Calculated properties

formula & method & r2SCAN volume at 300 K including vibrational effects [A^3/atom] & observed \\
\hline
CrB-type TaB & r2SCAN, at 300 K with vibrations & 11.31 & volume = 11.21 Å³/atom (diffraction) \\